Computed values

LiHoS2 (R-3m) / r2SCAN+rVV10 (remark: 4f levels left out) / theoretical band gap: 2.27 eV
(NH4)2B4O7·H2O (Cc) / an optimally tuned hybrid / theoretical band gap: 8.00 eV
wurtzite-stannite Cu2ZnSiS4 / DD-RSH-CAM with spin-orbit coupling / theoretical band gap: 3.29 eV; vs experiment: band gap 2.97 eV (wurtz-stannite, 300 K, indirect)
RbAg3S2 (C2/m) / DFT (PBE) / theoretical band gap: 0.29 eV
CdZnTe2 (P-4m2) / hybrid DFT (HSE06) / theoretical band gap: 1.75 eV
LiTiRuSb (F-43m) / hybrid DFT (HSE06) / theoretical band gap: 1.63 eV
Ge2SeS (P21/m) / vdW-DF3-opt2 / theoretical band gap: 0.92 eV; vs experiment: Ge2SeS (alloy, Pnma): band gap 1.28 eV (optical absorption)
RbInSe2 (C2/c) / HSEsol / theoretical band gap: 2.56 eV